Computed values

Compound & Space group & Case & measured & Method & Remark & Result \\
\hline
Hf12In3Ga & P4/mmm & Nb substituting for Hf (site 1 of 5), 1 in 24 & - & r2SCAN & - & density of states N(E) averaged over approximately E_F ± 0.4 eV 0.789 states/eV per atom \\
ZrTi3Au4 & P4mm, #99 & V_Zr×, 32-atom host supercell & - & HSE06 & - & density of states N(E) averaged over approximately E_F ± 0.4 eV 0.518 states/eV per atom \\
PdAl5 & I4/mcm, #140 & Zn_Pd, substituted fraction x = 1/8 & - & r2SCAN & - & density of states N(E) averaged over approximately E_F ± 0.4 eV 0.250 states/eV per atom \\
θ-Al2Cu & I4/mcm, #140 & - & - & LDA & - & density of states N(E) averaged over approximately E_F ± 0.4 eV 0.340 states/eV per atom \\
Nb2MoCN2 & P3m1 & neutral Mo vacancy, 24-atom cell & - & TM & - & density of states N(E) averaged over approximately E_F ± 0.4 eV 0.388 states/eV per atom \\
Hf3NbAl8 & R3m, #160 & - & - & PBEsol & - & density of states N(E) averaged over approximately E_F ± 0.4 eV 0.428 states/eV per atom \\
WMo2CrN4 & P3m1, #156 & - & - & r2SCAN+SOC & doubtful: the average over energy may be far from the value at the Fermi level itself, and can even change the other way & density of states N(E) averaged over approximately E_F ± 0.4 eV 0.470 states/eV per atom \\
La2YPt2 & P4/mbm, #127 & V_Y×, 30-atom host supercell & - & HSE06 & - & density of states N(E) averaged over approximately E_F ± 0.4 eV 0.718 states/eV per atom \\
Y2PdGa & P21/m, #11 & Zn_Pd, substituted fraction x = 1/8 & - & r2SCAN & - & density of states N(E) averaged over approximately E_F ± 0.4 eV 0.674 states/eV per atom \\
ScRhAu2 & P4/mmm & Lu substituting for Sc, 1 in 8 & - & r2SCAN+SOC & - & density of states N(E) averaged over approximately E_F ± 0.4 eV 0.168 states/eV per atom \\
Ba2Pt6GeAs & R-3m, #166 & P_As, substituted fraction x = 1/4 & - & HSE06 & - & density of states N(E) averaged over approximately E_F ± 0.4 eV 0.282 states/eV per atom \\
MgAg2Zn & Fm-3m, #225 & Li_Mg, substituted fraction x = 1/8 & - & SOGGA & - & density of states N(E) averaged over approximately E_F ± 0.4 eV 0.279 states/eV per atom \\
CuRh2O4 & Fd-3m & - & CuRh2O4 (tetragonally distorted spinel, I41/amd): ordered moment 0.56 μB (powder, for Cu, 4 K, neutron scattering) & HSE06 & - & density of states N(E) averaged over approximately E_F ± 0.4 eV 0.037 states/eV per atom; DOS spin polarization near E_F -46.30 %; largest local spin magnetic moment μ_spin 0.741 μB \\
CaZnIn & P31m, #157 & - & - & r2SCAN & - & density of states N(E) averaged over approximately E_F ± 0.4 eV 0.550 states/eV per atom \\
TiMoMn4 & F-43m, #216 & Mn_Ti×, 24-atom host supercell & - & r2SCAN & - & density of states N(E) averaged over approximately E_F ± 0.4 eV 0.949 states/eV per atom; DOS spin polarization near E_F 27.75 %; net magnetic moment of the simulation cell (spin only) 23.7 μB; largest local spin magnetic moment μ_spin 3.493 μB \\
HfVO4 & P2/c, #13 & - & - & PBEsol & - & density of states N(E) averaged over approximately E_F ± 0.4 eV 0.324 states/eV per atom; DOS spin polarization near E_F 96.50 %; largest local spin magnetic moment μ_spin 0.799 μB \\
Ti8C3P2N3 & P-3m1, #164 & S_P, doped with 16.7% sulfur & - & MS-PBEl & - & density of states N(E) averaged over approximately E_F ± 0.4 eV 0.297 states/eV per atom \\
Sc6Te3SeS2 & C2/m & neutral Te vacancy (site 1 of 2), 36-atom cell & - & r2SCAN+SOC & - & density of states N(E) averaged over approximately E_F ± 0.4 eV 0.512 states/eV per atom \\
Heusler NbRu2Al & - & Sb_Ru, doped with 25% antimony & - & vdW-DF & - & density of states N(E) averaged over approximately E_F ± 0.4 eV 0.491 states/eV per atom \\
WTi2VO8 & Cmmm, #65 & P_O (next to 2 Ti and 1 V), substituted fraction x = 1/16 & - & HSE06 & not the ground state & density of states N(E) averaged over approximately E_F ± 0.4 eV 0.034 states/eV per atom; DOS spin polarization near E_F 53.60 %; net magnetic moment of the simulation cell (spin only) 5 μB; largest local spin magnetic moment μ_spin 2.239 μB \\
InAuNiSn & P3m1, #156 & V_Sn× (site 2 of 3), 36-atom host supercell & - & HISS & - & density of states N(E) averaged over approximately E_F ± 0.4 eV 0.310 states/eV per atom \\
Rh2NiAl3 & P4/mmm, #123 & - & - & r2SCAN+rVV10 & - & density of states N(E) averaged over approximately E_F ± 0.4 eV 0.368 states/eV per atom \\
NaCl-type InP & - & Ca_In, substituted fraction x = 1/16 & - & PBEsol & - & density of states N(E) averaged over approximately E_F ± 0.4 eV 0.491 states/eV per atom \\
Zr2AuB2 & Cmmm, #65 & - & - & r2SCAN+D3(BJ)-ATM & - & density of states N(E) averaged over approximately E_F ± 0.4 eV 0.447 states/eV per atom \\